Calculated properties

crystal  symmetry  system  theory  remark  maximum zone-center phonon frequency (no LO-TO splitting) [1/cm]  lab value
Ge1 Sc1  No. 225  -  PBE  without LO-TO splitting  241  -
Al1 As1  -  -  PBE  without LO-TO splitting  346  highest zone-centre phonon = 363 cm⁻¹ (zinc blende, Raman)
chalcopyrite LiInS$_{2}$  -  -  PET-OMat-S+D3(BJ) (machine-learned potential)  without LO-TO splitting  402  LiInS2 (Pna21): highest zone-centre phonon = 400.4 cm⁻¹ (single crystal, polarized infrared reflectivity fit)
Ba1 Ca1 Hf1 O6 Ti1  No. 216  -  r2SCAN  without LO-TO splitting  842  -
As2 Mg4 Te1  No. 187  -  revPBE+D3(BJ)  without LO-TO splitting  424  -
Ta1 W1  No. 65  -  r2SCAN  without LO-TO splitting  194  -
Pd2 Pt1  No. 139  -  r2SCAN  without LO-TO splitting  195  -
Al3SbAs2  I-4m2  -  r2SCAN+rVV10  without LO-TO splitting  376  -
ordered Ge$_{0.375}$Si$_{0.625}$  No. 38  -0.8% uniaxial deformation along [010]  GFN1-xTB (tight binding)  without LO-TO splitting  436  -
SrB6  Pm-3m  on the lattice of LaB6  r2SCAN  doubtful: differences from other cells or methods may come from unequal k-meshes, smearings or other settings; without LO-TO splitting  1261  -
Ge5 Si1  No. 44  -  SevenNet-0 (machine-learned potential)  without LO-TO splitting  306  -
Sr2GaVO6  Fm-3m  -  CHGNet 0.3.0 (machine-learned potential)  without LO-TO splitting  839  -
antifluorite Mg$_{2}$Sn  No. 225  -  r2SCAN  without LO-TO splitting  218  highest zone-centre phonon = 221 cm⁻¹ (antifluorite, ceramic, 300 K, Raman spectroscopy)
ordered Sc$_{0.6}$In$_{0.4}$N  No. 12  -  PET-OMAD-S (machine-learned potential)  without LO-TO splitting  533  -
tetragonal rutile SnO$_{2}$  -  +1.5% strain along the [100] axis, no transverse cell relaxation  PBEsol  without LO-TO splitting  718  unstrained SnO2 (rutile, P42/mnm): highest zone-centre phonon = 776 cm⁻¹ (single crystal, B2g, Raman)
TaGe  F-43m  -  PBE  without LO-TO splitting  234  -
Al1 As6 Ga4 In1  No. 156  -  SevenNet-l3i5 (machine-learned potential)  without LO-TO splitting  324  -
CdBi2  I4122  -  PET-OMAD-S (machine-learned potential)  without LO-TO splitting  128  -
NaInSe2  R-3m  +2.4% uniaxial strain along [1-100], other dimensions held  PBEsol  without LO-TO splitting  196  -
Ni3 O8 Pb2 Zr2  No. 139  -  MACE-MPA-0 (machine-learned potential)  doubtful: it relaxed to a cell whose proportions differ from the given one's by over 8%; without LO-TO splitting  573  -
Al1 In1 P1 Sb1  No. 156  ε$_{biax}$ = +1.5% in the (11$\bar{2}$0) plane  PBEsol  without LO-TO splitting  391  -
cubic Li3Bi  Fm-3m  -2.25% uniaxial strain along [111]  r2SCAN  without LO-TO splitting  342  -
Ga3PAs2  Imm2  -2.25% uniaxial strain along [001]  PW91  without LO-TO splitting  351  -
Cd3SiS  P3m1  -  MACE-MPA-0 (machine-learned potential)  doubtful: it relaxed to a cell whose proportions differ from the given one's by over 8%; without LO-TO splitting  211  -